First-principles data

[r2SCAN+rVV10] LiSc3O4 (I4/mmm, no. 139): bulk modulus B0 = 182 GPa
[r²SCAN] joegoldsteinite (manganese thiochromite): bulk modulus B0 = 88 GPa
[r2SCAN+rVV10] SrLaTa2O3N3 (P1, no. 1): bulk modulus B0 = 181 GPa
[r²SCAN] LiZn3Ga (Cmcm, no. 63): bulk modulus B0 = 64 GPa
[r2SCAN+rVV10] Ag8Cd4HfSi3Te8Se8 (C2, no. 5): bulk modulus B0 = 43 GPa
[r²SCAN] LBO (LiB3O5) (Pna21): bulk modulus B0 = 88 GPa
[r²SCAN] Co4Ir5 (Immm, no. 71): bulk modulus B0 = 282 GPa
[r²SCAN] La4Ge2Sb (I-42d): bulk modulus B0 = 52 GPa
[r²SCAN] BaZn(SeO3)2 (P21/c, no. 14): bulk modulus B0 = 32 GPa
[r²SCAN] Ti15MoS32 (R-3m, no. 166): bulk modulus B0 = 52 GPa
[r2SCAN+U] chromium(III) metaphosphate (CrP3O9) (P-6c2, no. 188): bulk modulus B0 = 61 GPa
[r²SCAN] Hf2CSe MAX phase: bulk modulus B0 = 168 GPa
[r²SCAN] CoGaGe2 (Cmcm, no. 63): bulk modulus B0 = 117 GPa
[r2SCAN+rVV10] SbTeSe4 (P2/m, no. 10): bulk modulus B0 = 34 GPa
[r²SCAN] BaZnIn3 (I4mm): bulk modulus B0 = 44 GPa
[r2SCAN+rVV10] Tl2GeO3 (Cmc21): bulk modulus B0 = 28 GPa
[r2SCAN+rVV10] La3Mg7Sn4 (C2/m, no. 12): bulk modulus B0 = 52 GPa
[GGA-PBEsol] Y4Ge3 (I-43d, no. 220): bulk modulus B0 = 73 GPa
[r²SCAN] Y13Co2 (P-1, no. 2): bulk modulus B0 = 39 GPa
[r²SCAN] ScV2Ga4 (I4/mmm, no. 139): bulk modulus B0 = 110 GPa
[r2SCAN+rVV10] ordered MgTe0.75S0.25 (Pmn21, no. 31): bulk modulus B0 = 43 GPa
[r2SCAN+rVV10] PdZnIn (Pnma, no. 62): bulk modulus B0 = 113 GPa
[r²SCAN] Pt3Ge2 (Pnma): bulk modulus B0 = 186 GPa
[r²SCAN] CaAcIn (P63/mmc, no. 194): bulk modulus B0 = 37 GPa
[GGA-PBEsol] TiIrGe (Ima2, no. 46): bulk modulus B0 = 210 GPa
[r²SCAN] CoTi15S32 (R3m, no. 160): bulk modulus B0 = 53 GPa
[r²SCAN] Mg2TiO4 (Ima2): bulk modulus B0 = 148 GPa [lab value: Mg2TiO4 (alloy, Fd-3m): bulk modulus 175 GPa (synchrotron XRD in diamond-anvil cell to 14.9 GPa)]
[r²SCAN] Cs2MnS2 (Ibam): bulk modulus B0 = 22 GPa
[r2SCAN+rVV10] RbNdSe2 (R-3m, no. 166): bulk modulus B0 = 39 GPa
[r²SCAN] LuNbSi (P4/nmm, no. 129): bulk modulus B0 = 116 GPa
[r²SCAN] Lu4SnN3 (P63/mmc, no. 194): bulk modulus B0 = 140 GPa
[r²SCAN] TiFeAl (Amm2, no. 38): bulk modulus B0 = 129 GPa